{"compound": "double perovskite Ca2FeReO6", "method": "r²SCAN+U", "volume per atom [A^3/atom]": 11.7}
{"compound": "rhombohedral La2NiPdO6", "space_group": "R-3", "method": "r²SCAN+U", "volume per atom [A^3/atom]": 12.2}
{"compound": "KLiSe", "space_group": "P4/nmm", "method": "r²SCAN", "volume per atom [A^3/atom]": 24.4, "observed": "volume 24.62 Å³/atom (diffraction)"}
{"compound": "Sr2Ag2ZrS5", "space_group": "C2/m", "method": "r²SCAN", "volume per atom [A^3/atom]": 22.6}
{"compound": "GaAl2Te3", "space_group": "C2/m", "method": "r²SCAN+rVV10", "volume per atom [A^3/atom]": 31.1}
{"compound": "monoclinic ordered CuAlSe1.5S0.5", "space_group": "C2", "method": "r²SCAN", "volume per atom [A^3/atom]": 20.7}
{"compound": "monoclinic Zn2(BO3)(OH)", "space_group": "P21", "method": "r²SCAN", "volume per atom [A^3/atom]": 11.8}
{"compound": "monoclinic CrAs2F", "space_group": "C2", "method": "r²SCAN", "volume per atom [A^3/atom]": 18.3}
{"compound": "hexagonal Mg2Sn3O8", "space_group": "P63mc", "method": "r²SCAN", "volume per atom [A^3/atom]": 12.1}
{"compound": "orthorhombic Li2(OH)I", "space_group": "Pnma", "method": "r²SCAN", "volume per atom [A^3/atom]": 19.1, "observed": "volume 19.12 Å³/atom (diffraction)"}
{"compound": "rhombohedral Pt2S3", "space_group": "R-3m", "method": "r²SCAN+rVV10", "volume per atom [A^3/atom]": 18.0}
{"compound": "Cu3NiF6", "space_group": "P-1", "method": "r²SCAN+U", "volume per atom [A^3/atom]": 13.6}
{"compound": "NaFe(SeO4)2", "space_group": "C2/m", "method": "r²SCAN+U", "volume per atom [A^3/atom]": 13.4, "observed": "volume 13.34 Å³/atom (diffraction)"}
{"compound": "monoclinic ZrS2I2", "space_group": "C2/m", "method": "r²SCAN+rVV10", "volume per atom [A^3/atom]": 31.5}
{"compound": "rhombohedral Ba6Ru2ON6", "space_group": "R-3", "method": "r²SCAN", "volume per atom [A^3/atom]": 21.5}
{"compound": "orthorhombic K2NiP2", "space_group": "Cmcm", "method": "r²SCAN", "volume per atom [A^3/atom]": 24.4, "observed": "volume 24.76 Å³/atom (diffraction)"}
{"compound": "trigonal ordered MgSe0.5S0.5", "space_group": "P3m1", "method": "r²SCAN", "volume per atom [A^3/atom]": 24.4}
{"compound": "BaO2", "space_group": "Pnma", "method": "r²SCAN", "volume per atom [A^3/atom]": 16.7, "observed": "BaO2 (I4/mmm): volume 16.52 Å³/atom (diffraction)"}
{"compound": "trigonal Li2SrSiO4", "space_group": "P3121", "method": "r²SCAN", "volume per atom [A^3/atom]": 11.3}
{"compound": "W3Mn20C6", "space_group": "R-3m", "method": "r²SCAN", "volume per atom [A^3/atom]": 10.8}
{"compound": "orthorhombic Mo2BC", "space_group": "Cmcm", "method": "r²SCAN", "volume per atom [A^3/atom]": 10.3}
{"compound": "Ga-jadeite (NaGaSi2O6)", "method": "r²SCAN", "volume per atom [A^3/atom]": 10.4, "observed": "volume 10.41 Å³/atom (190 K, diffraction)"}
{"compound": "monoclinic Ag2HgGeSe2S2", "space_group": "C2", "method": "r²SCAN+rVV10", "volume per atom [A^3/atom]": 24.0}
{"compound": "orthorhombic TiP2", "space_group": "Pnma", "method": "r²SCAN", "volume per atom [A^3/atom]": 14.2}